Simulation summary

CsCdCl3 [P63/mmc] by r²SCAN+rVV10 → theoretical energy gap 4.35 eV [measured: CsCdCl3 (hexagonal perovskite, P63/mmc): optical gap = 5.13 eV (nanostructure, diffuse reflectance UV-vis)]